Calculated properties

We ran HSE06 on PdZr2O5 (space group Cmmm) and found that its calculated Eg is 2.16 eV.
When Sc3CNF2 (space group R3m) is calculated with r2SCAN+rVV10, the net spin moment is 0.00 μB per atom.
When GdPtCu2Zn2 (space group Amm2) is calculated with r2SCAN+rVV10, the ΔHf is -0.50 eV atom⁻¹.
We ran r²SCAN on double perovskite Sr2InOsO6 and found that its degree of spin polarisation of a current flowing in the best direction is 0.0 %, its max. AM spin splitting is 0.00 eV, its mean altermagnetic band splitting is 0.000 eV and its energy gain of the most stable altermagnetic configuration over the lowest non-altermagnetic one is -1.8 meV per magnetic atom.
When LiSrSF (space group P4/nmm) is calculated with HSE06, the net spin moment is 0.00 μB per atom.
In experiments on Ba3MgNb2O9 (P-3m1), the volume is 13.65 Å³/atom (diffraction). We ran r²SCAN on Ba3MgNb2O9 (space group P-3m1) and found that its volume per atom is 13.7 A^3/atom.
As measured, MoO3 (Pnma) has an electronic permittivity of 5.31. When MoO3 (space group P4/nmm) is calculated with r²SCAN, the electronic part of the relative permittivity at the r²SCAN level is 7.15.
We ran r²SCAN on Li2ZnO2 (space group Pbcn) and found that its calculated Eg is 3.22 eV.
When Lu2CCl2 (space group R-3m) is calculated with HSE06, the calculated minimum direct band gap is 1.85 eV.
We ran DD-r2SCANH with spin-orbit coupling on Li3Ga3(BO3)4 (space group I-43d) and found that its calculated Eg is 8.49 eV.
When Tl3ZnBr5 (space group I4/mcm) is calculated with DD-RSH-CAM with spin-orbit coupling, the calculated Eg is 4.07 eV.
We ran r2SCAN+rVV10 on TlTaNiS3 (space group Cmcm) and found that its volume per atom is 19.2 A^3/atom.
When Ba2HOCl (space group Cmme) is calculated with r2SCAN+rVV10, the D_calc is 4.46 g/cc, the E_hull (compound itself excluded from the hull) is 41 meV/atom and the atomization energy per atom is 4.43 eV atom⁻¹.
We ran r²SCAN on Mn3Co3Sb2 (space group R-3m) and found that its calculated Eg is 0.00 eV.
We ran PBE on TiNiB2 (space group Pnma) and found that its bulk modulus B is 237 GPa.
When RbTl2SbF6 (space group P1) is calculated with r2SCAN+rVV10, the D_calc is 6.14 g/cc, the E_hull (compound itself excluded from the hull) is 45 meV/atom and the atomization energy per atom is 3.75 eV atom⁻¹.
We ran r2SCAN+rVV10 on NaRh2GaP (space group Cmcm) and found that its volume per atom is 16.3 A^3/atom.
When hexagonal Laves phase LaOs2 is calculated with r²SCAN, the ΔHf is -0.06 eV atom⁻¹.
We ran r²SCAN on RbCuH2 (space group Fd-3m) and found that its D_calc is 4.29 g/cc, its E_hull (compound itself excluded from the hull) is 58 meV/atom and its atomization energy per atom is 2.46 eV atom⁻¹.
When Na2PtH2 (space group I4/mmm) is calculated with r²SCAN, the volume per atom is 14.2 A^3/atom.
We ran HSE06 with spin-orbit coupling on CuNbS2 (space group P-6m2) and found that its calculated Eg is 0.30 eV.
In experiments on Rb2NaMoF6 (elpasolite, Fm-3m), the density is 4.13 g/cm³ (powder). We ran r2SCAN+U on Rb2NaMoF6 (space group P4/mmm) and found that its D_calc is 4.15 g/cc and its E_hull (compound itself excluded from the hull) is 66 meV/atom.
We ran r²SCAN on Li2ZnTiO4 (space group Pc) and found that its D_calc is 3.57 g/cc and its atomization energy per atom is 5.12 eV atom⁻¹.
When cubic perovskite TlMnCl3 (space group Pm-3m) is calculated with r²SCAN, the net spin moment is 0.00 μB per atom.
When Li3CrH4O (space group Cm) is calculated with r²SCAN, the D_calc is 1.99 g/cc and the atomization energy per atom is 3.05 eV atom⁻¹.
When Tl2Pb3Se4 (space group P-3m1) is calculated with r2SCAN+rVV10, the volume per atom is 29.7 A^3/atom.
We ran HSE06 on Rb7I5 (space group R3m) and found that its calculated Eg is 0.41 eV.
When CaWMoO7 (space group P-1) is calculated with r²SCAN, the shear modulus is 44 GPa and the Young's modulus is 113 GPa.
Experiment gives CaZn2N2 (P-3m1) a band gap of 1.92 eV (trigonal, isostructural to CaMg2N2, ceramic, 300 K, photoluminescence). We ran HSE06 on CaZn2N2 (space group P-3m1) and found that its calculated Eg is 1.86 eV.
When MgIrGe (space group P4/nmm) is calculated with r²SCAN, the ΔHf is -0.47 eV atom⁻¹.
When RbGdS2 (space group R-3m) is calculated with PBE, the net spin moment is 0.00 μB per atom.
When TcCo2RhP2 (space group Pmn21) is calculated with r2SCAN+rVV10, the volume per atom is 11.6 A^3/atom.